Calculated properties

Formula, Space group, Case, Theory, Calculated band gap [eV], measured
sodium magnesium scandium telluride (Na₂MgSc₂Te₅), P3m1, -, HSE06 hybrid DFT, 1.16, -
CaNF, C2, -, r2SCAN meta-GGA, 0.00, -
boron oxide (B₂O₃), Pbcn, -, HSE06 hybrid DFT, 10.59, B2O3 (amorphous): optical gap 7.2 eV
lead zirconate (PbZrO₃), Pbam, -, r2SCANh, 3.93, -
K₁₆LiV₈Mn₇H₄₈, P3̄m1, -, r2SCAN+rVV10, 0.00, -
yttrium magnesium palladium oxide (Y₂MgPdO₅), Pna2₁, -, r2SCAN meta-GGA, 1.73, -
indium aluminum oxide (InAlO₃), P6₃/mmc, -, r2SCAN+rVV10, 3.04, -
CaPb(CO₃)₂, P1̄, -, r2SCAN meta-GGA, 4.74, -
Sc4BN5, Ama2, -, r2SCAN meta-GGA, 0.41, -
Hg₂S₂O₇, P2, -, HSE06 hybrid DFT, 4.31, -
SrFe₂OS₂, Pmmn, -, r2SCAN meta-GGA, 0.51, -
SrCaHf₂Ta₄O₁₂, Pmm2, -, r2SCANh, 0.29, -
cobalt gold oxide (CoAuO₂), P6₃/mmc, -, r2SCAN meta-GGA, 0.59, -
MgZr₃O₄N₂, P1, -, HSE06 hybrid DFT, 4.09, -
IrSF, C2/m, -, r2SCAN+rVV10, 0.97, -
SnSb₂Se₃S, Pnma, -, r2SCAN+rVV10, 0.91, -
CaIrO3F, P21/c, -, r2SCAN meta-GGA, 0.48, -
Fe₃O₂F₅, P2₁/c, -, r2SCAN+U, 2.83, -
yttrium boride (Y₇B), R3̄m, -, r2SCAN meta-GGA, 0.00, -
tantalum molybdenum carbide (Ta₃Mo₄C₃), I4/mmm, nonmagnetic calculation, r2SCAN meta-GGA, 0.00, -
copper antimony diselenide (CuSbSe₂), P3m1, -, HSE06 hybrid DFT, 0.63, "CuSbSe2 (Pnma): band gap 1.04 eV (powder, diffuse reflectance)"
K₂Ba₃Nb₂Re₂O₁₃, Cmcm, -, r2SCAN meta-GGA, 0.00, -
Ir2Au3, P4/nmm, -, DFT (PBEsol), 0.00, -
Re-Fe-Pd compound Re₂FePd, P6̄m2, -, r2SCAN meta-GGA, 0.00, -
barium platinum iodide (BaPtI₄), I4/mcm, -, r2SCAN meta-GGA, 1.23, -
Cs-Rb-Au-Bi compound CsRb₂Au₃Bi₂, R3̄m, -, HSE06 hybrid DFT, 1.46, -
VMo3Se8, P-6m2, -, r2SCAN+rVV10, 0.00, -
KAl2SbO6, I4/mmm, -, r2SCAN meta-GGA, 1.48, -
radium lanthanum tantalum oxide (Ra₂LaTaO₆), R3̄, -, HSE06 hybrid DFT, 5.04, -
lithium hexafluorosilicate (Li₂SiF₆), P321, -, HSE06 hybrid DFT, 11.03, -
titanium platinum phosphide (Ti₃PtP₂), P4̄m2, -, r2SCAN+rVV10, 0.00, -
Sc(AsF₆)F₂, P1̄, -, r2SCAN+rVV10, 6.16, -